At the PBEsol+SOC level, C15 SrRh₂ shows a density of states within about 0.2 eV of the Fermi level of 1.132 states/eV per atom.

Measurements on Ni (Fm-3m) find an ordered moment of 0.62 μB (for Ni, neutron scattering). At the LDA level, face-centered cubic nickel shows a density of states within about 0.2 eV of the Fermi level of 1.666 states/eV per atom, a mean Fermi velocity of 2.841 10⁵ m/s, a spin polarisation near the Fermi level of -78.96 % and a largest spin moment on one atom of 0.658 μB.

At the PET-MAD-S 1.6 (machine-learned potential) level, hafnium monosulfide (HfS) in P6₃mc shows a bulk modulus of 110 GPa.

At the PBEsol level, Ge5Sn in P2/m (+1.2% biaxial strain in the (001) plane) shows a longest distance from Ge to its first shell of neighbours of 2.625 Å and a strain normal to the (001) plane of -0.571 %.

At the PBEsol+D3 level, Bi₃SbTe₆ in C2/m (remark: doubtful: it includes the strain energy of another functional's geometry) shows a formation energy of -0.21 eV/atom.

According to PBEsol, ScAlN2 in I41/amd (+1.6% biaxial strain in the (001) plane) has a strain normal to the (001) plane of -0.911 %.

At the LDA level, FePtNi₆ in Pmm2 (remark: doubtful: it includes the strain energy of another functional's geometry) shows a formation energy of -0.03 eV/atom.

According to PBE, a two-dimensional crystal of NbSnS₄ has a work function of 5.83 eV.

According to SevenNet-0 (machine-learned potential), VTaCN in P3m1 has a volume of 10.4 Å³/atom.

According to PBE, Pt4Zn3Ge3 in P2/m has a density of states within about 0.2 eV of the Fermi level of 0.276 states/eV per atom.

At the MACE-MPA-0 (machine-learned potential) level, FeIr2Ni4Ge in P4/mmm (-0.5% biaxial strain in the (100) plane) shows a volume of 12.3 Å³/atom.

At the PBE+D3(BJ) level, ReSeTe in R3m shows a formation energy of 0.07 eV/atom.

Experimentally, unstrained NiF2 (tetragonal, P42/mnm) has an ordered moment of 2 μB (for Ni, 23 K). At the LAK level, rutile-type nickelous fluoride ((001) biaxial strain, ε∥ = +2.4%, ε⊥ = 0) shows a largest spin moment on one atom of 1.765 μB.

At the PBEsol level, a two-dimensional crystal of ordered PbS₀.₅Se₀.₅ shows a mean distance to the nearest neighbour of 2.726 Å, a height between the outermost atoms of 2.779 Å, a lattice constant a of 4.254 Å, a lattice constant b of 4.256 Å and a mean distance from the Pb site to its first shell of neighbours of 2.928 Å.

At the PBEsol level, AlB2-type scandium diboride in P6/mmm (uniaxially strained by +1% along [112̄0]) shows a lowest optical phonon at the zone centre (negative if imaginary) of 422.4 cm⁻¹.

At the PBE level, RuCoNiGe6 in P3m1 shows a density of states within about 0.2 eV of the Fermi level of 0.451 states/eV per atom.

Measurements on unstrained As2Te3 (C2/m) find a band gap of 1.0 eV (298 K). According to PBE+D3(BJ), diarsenic tritelluride (As₂Te₃) in C2/m (under uniaxial strain of +1.6% in the [100] direction, other dimensions fixed) has a calculated smallest direct gap of 0.477 eV.

At the PBE+D3(BJ) level, WMoS4 in P-6m2 (+0.5% biaxial strain in the (0001) plane) shows a hole mass (harmonic mean over directions) of 0.654 m_e, an energy relative to the unstrained cell of 0.785 meV/atom and a mean in-plane stress, positive in tension of 1.436 GPa.

According to PBEsol, TaNb₆N₇ in R3̄ has a formation energy of -1.16 eV/atom.

According to PBEsol, ZnAl in R3̄m has a volume of 15.3 Å³/atom.

At the PET-OMAD-S (machine-learned potential) level, Ag₆GeCrS₈ in Pm (biaxial ε∥ = -2%, (010) plane) shows an energy relative to the unstrained cell of 4.153 meV/atom and a mean in-plane stress, positive in tension of -1.488 GPa.

At the r2SCAN level, In₅GaN₆ in P3m1 (uniaxially strained by +1% along [0001]) (remark: doubtful: so small a gap may close between the k-points) shows a calculated band gap of 0.03 eV.

According to PBE, hexagonal tantalum heminitride in P3̄1m (uniaxially strained by -1.2% along [0001]) has a volume of 13.4 Å³/atom.

At the PBEsol level, Cu2Mn3VO8 in R-3m shows a density of states within about 0.4 eV of the Fermi level of 0.543 states/eV per atom, a spin polarisation near the Fermi level of 1.61 % and a largest spin moment on one atom of 2.519 μB.